Computed values

At the revPBE+D3(BJ) level, the (11-20) surface of MgGeN2 (P3m1) (9.6 Å film) shows a valence band maximum below the vacuum level of 4.4 eV. At the HSE06+D3(BJ) level, the (100) face of CaMgH₄ (P2₁/m, no. 11) (slab thickness = 5.8 Å) shows a valence band maximum below the vacuum level of 6.4 eV. At the revPBE+D3(BJ) level, the (10-10) surface of LiAgF2 (R-3m) (4.3 Å film) shows a valence band maximum below the vacuum level of 4.6 eV. According to HSE06@PBE, the (010) face of Al₂B₃P₅ (Cm, no. 8) (slab thickness = 3.4 Å) has a valence band maximum below the vacuum level of 6.1 eV. At the DFT (PBEsol) level, the (100) face of Cd₅Se₂Te₃ (I4̄m2, no. 119) (slab thickness = 4.5 Å) shows a valence band maximum below the vacuum level of 5.4 eV. At the rev-vdW-DF2 level, the (010) surface of SnGeTe2 (Cm) (4.3 Å film) shows a valence band maximum below the vacuum level of 4.4 eV. According to DFT (r2SCAN), a (112̄0) slab of BaSrO₂ (~8 Å thick ({110} of the parent cubic lattice), outermost Ba replaced by Ca) has a valence band maximum below the vacuum level of 3.5 eV. According to rev-vdW-DF2, a sheet of BN (P-6m2) (5 layers) has a valence band maximum below the vacuum level of 6.0 eV. At the DFT (LDA) level, the (010) face of aluminum niobate (Cmmm, no. 65) (slab thickness = 9.7 Å) shows a valence band maximum below the vacuum level of 7.4 eV. At the DFT (r2SCAN) level, the (110) surface of zinc-blende MgSe (F-43m) (16.8 Å film) shows a valence band maximum below the vacuum level of 6.5 eV. According to WC, Se substituting for Br in a sheet of Sc2F3Br3 (1 in 12) (remark: doubtful) has a valence band maximum below the vacuum level of 5.8 eV. As measured, GeSe (orthorhombic layered, Pnma) has an ionisation energy of 5.48 eV (XPS). According to DFT (LDA), a freestanding sheet of orthorhombic germanium selenide (2 layers thick) has a valence band maximum below the vacuum level of 4.9 eV. According to DFT (PBEsol), the (010) face of In₃Ga₂P₄As (Imm2, no. 44) (slab thickness = 8.1 Å) has a valence band maximum below the vacuum level of 5.0 eV. At the hybrid DFT (HSE06) level, the (110) face of chalcopyrite CuBS₂ (slab thickness = 7.0 Å) shows a valence band maximum below the vacuum level of 6.2 eV. At the DFT (PBE) level, a (110) film of Mg2Pb (about 10 Å thick, with Sn for the outermost Pb) shows a valence band maximum below the vacuum level of 3.6 eV. According to PBE0@PBE, the (100) face of GeSiO₄ (Pmn2₁, no. 31) (slab thickness = 5.5 Å) has a valence band maximum below the vacuum level of 9.8 eV. At the B3LYP level, the (101̄0) face of NaBaP (P6̄2m, no. 189) (slab thickness = 6.8 Å) shows a valence band maximum below the vacuum level of 2.9 eV. At the revPBE+D3(BJ) level, a freestanding sheet of BiSbTe₂Se shows a valence band maximum below the vacuum level of 5.3 eV. According to DFT (PBE), a freestanding sheet of Si₄H has a valence band maximum below the vacuum level of 4.8 eV. At the DFT (PBE) level, the (112̄0) face of Al₂CTe (R3m, no. 160) (slab thickness = 9.2 Å) shows a valence band maximum below the vacuum level of 4.4 eV. Measurements on CdS (phase not stated) find an ionisation energy of 7.26 eV (photothreshold). According to DFT (PBEsol), the (101̄0) face of cadmium sulfide (P6₃mc, no. 186) (slab thickness = 10.9 Å) has a valence band maximum below the vacuum level of 5.8 eV. According to DFT (PBE), the (112̄0) face of Y₃In₂N₅ (R3̄m, no. 166) (slab thickness = 5.2 Å) has a valence band maximum below the vacuum level of 3.5 eV. According to DFT (r2SCAN), the (110) face of chalcopyrite magnesium silicon phosphide (slab thickness = 12.2 Å) has a valence band maximum below the vacuum level of 5.6 eV. At the DFT (PBEsol) level, a (112̄0) slab of InBP₂ (thickness: approx. 7 Å, indexing: ordered cell, substitution: Sb for outermost P) shows a valence band maximum below the vacuum level of 4.8 eV.